DFT results

formula	symmetry	case	experiment	theory	remark	result
Al₂InN₃	Imm2	under biaxial strain of +1% in the (010) plane	-	DFT-PBEsol	-	calculated minimum direct band gap 1.756 eV
LiAlS₂ (lithium aluminum disulfide)	P6₃/mmc	-	-	r2SCAN+D4	-	calculated minimum direct band gap 2.841 eV
zinc-blende cadmium selenide	F4̄3m	under biaxial strain of -3% in the (110) plane	unstrained CdSe (sphalerite, F-43m): band gap = 1.7 eV (300 K, direct)	DFT-HSE06	-	calculated minimum direct band gap 1.415 eV; energy relative to the unstrained structure 12.71 meV per atom; average in-plane normal stress (+ tensile, − compressive) -2.319 GPa
GaAl3P2Sb2	P-4m2	-1% uniaxial strain along [001]	-	DFT (LDA)	-	calculated minimum direct band gap 0.758 eV
CdAgLaSb₂	P3m1	-	-	DD-r2SCANH	-	calculated minimum direct band gap 1.043 eV
Sr2AgAuO4	C2/m	+1% biaxial strain in the (100) plane, other dimensions held	-	r2SCAN+rVV10	-	calculated minimum direct band gap 1.316 eV
SnZn₂SiO₆	R3	-	-	DFT-PBEsol	-	calculated minimum direct band gap 2.084 eV
PbMg3TeSSe2	Cm	-	-	WC	-	calculated minimum direct band gap 2.143 eV
AgYOS	R3̄m	constrained to the YAgOSe lattice	-	DSH+SOC	-	calculated minimum direct band gap 2.383 eV
ordered BeBr₁.₅I₀.₅	Cm	constrained to the Be₂Cl₃I lattice	-	CAM-B3LYP	-	calculated minimum direct band gap 8.862 eV
AgMgCl₃	P3̄1m	-	-	r2SCAN+D4	-	calculated minimum direct band gap 3.746 eV
Zn₃CdMgTe₅	Imm2	-	-	PBEsol0	-	calculated minimum direct band gap 2.701 eV
chalcopyrite ZnSnAs2	I-42d	-	band gap = 0.7 eV (polycrystal, thermal gap from Arrhenius slope of high-temperature conductivity)	HSE12s	-	calculated minimum direct band gap 0.786 eV
tetragonal barium peroxide	-	-	-	DFT-HSE06	-	calculated minimum direct band gap 3.798 eV
Ruddlesden-Popper ZrBa₂O₄	-	(001) in-plane biaxial strain of -4.5%, no out-of-plane cell relaxation	-	RS-DDH+SOC	-	calculated minimum direct band gap 5.508 eV
As₂S₃ (arsenic trisulfide)	Pnma	-	As2S3 (phase not stated): smallest direct gap = 2.8 eV (single crystal, absorption)	HSE06+D3(BJ)	-	calculated minimum direct band gap 1.923 eV
Sn₂CdMgAs₄	I4̄	-	-	HISS	-	calculated minimum direct band gap 1.197 eV; hole eff. mass (directional harmonic avg.) 0.181 m_e
SnTi₂S₃Se₃	P3m1	-	-	HSE06+D3(BJ)	doubtful	calculated minimum direct band gap 0.528 eV
rock-salt CaO	Fm-3m	-	smallest direct gap = 6.88 eV (NaCl structure, 2 K, at X)	HSEsol	-	calculated minimum direct band gap 5.629 eV
Mg4N2Se	Cmcm	-	-	DD-r2SCANH	-	calculated minimum direct band gap 2.587 eV
AlGaScN₃	P3m1	uniaxial strain ε = +1% along [11̄00]	-	OFR2	-	calculated minimum direct band gap 2.128 eV
post-perovskite MgGeO3	Cmcm	-2% biaxial strain in the (010) plane	unstrained MgGeO3 (Pbca): optical gap = 5.68 eV (polycrystal, 295 K, diffuse reflectance)	DD-RSH-CAM	-	calculated minimum direct band gap 6.969 eV
AuCs₂Br	Fm3̄m	-	-	DFT-HSE06	-	calculated minimum direct band gap 3.751 eV
SnBeLi₂S₄	I4̄	constrained to the Li₂BeSnSe₄ lattice	-	DFT-HSE06	-	calculated minimum direct band gap 3.386 eV